zinc-blende AlP (F-43m)
functional: HSE06
volume per atom: 20.6 Å^3/atom

α-potassium nitrate (No. 62)
functional: HSE06
volume per atom: 16.5 Å^3/atom
lab value: volume = 15.96 Å³/atom (298 K, diffraction)